formula & symmetry & expt. & functional & remark & result \\
\hline
CrBe$_{2}$SrN$_{4}$ & No. 159 & - & HSE & - & calculated minimum vertical gap between the valence and conduction bands 2.57 eV \\
YCo4Al & Cmmm & - & r²SCAN & - & atomic volume 15 Å^3/atom \\
HfBr$_{3}$ & No. 193 & - & rVV10 & - & magnetic moment 0.0 μ_B/atom \\
LiPaO3 & P63/mmc & - & r²SCAN & - & magnetic moment 0.0 μ_B/atom \\
Cs4Sb2Br3Cl9 & Amm2 & - & HSEsol & - & atomic volume 33 Å^3/atom \\
Cs2FeO4 & P21/m & - & GGA-PBE & - & E$_{f}$ -1.5 eV per atom \\
C$_{4}$H$_{2}$S$_{4}$ & No. 1 & - & HSE & - & calculated minimum vertical gap between the valence and conduction bands 1.49 eV \\
Cd2HfF8 & I-42m & - & r2SCAN+rVV10 & - & E$_{f}$ -3.2 eV per atom \\
MoMgO$_{4}$ & No. 63 & MoMgO4 (C2/m): optical gap = 4.97 eV (the energy at which the edge's Urbach tails converge, from 100 to 500 K, by optical absorption, on a single crystal) & HSE & - & calculated minimum vertical gap between the valence and conduction bands 5.48 eV \\
PtNi$_{3}$O$_{6}$ & No. 146 & - & r²SCAN & - & magnetic moment 0.0 μ_B/atom \\
ordered Sn$_{0.5}$Ge$_{0.5}$Te & No. 166 & - & r2SCAN+rVV10 & - & mass per unit volume 6.41 g/cm^3; energy relative to competing phases 36 meV atom⁻¹; cohesive energy of the solid 3.27 eV per atom \\
CdTe2 & Pa-3 & - & HSE & - & calculated minimum vertical gap between the valence and conduction bands 1.30 eV \\
WSrLiF$_{8}$ & No. 82 & - & r2SCAN+U & - & mass per unit volume 4.93 g/cm^3 \\
FeCaO$_{3}$ & No. 62 & - & r2SCAN+rVV10 & the magnetic order is undecided & magnetic moment 0.8 μ_B/atom \\
GaMnY & No. 189 & - & GGA-PBE & - & atomic volume 20 Å^3/atom \\
Ti$_{3}$As & No. 223 & - & GGA-PBE & - & E$_{f}$ -0.5 eV per atom \\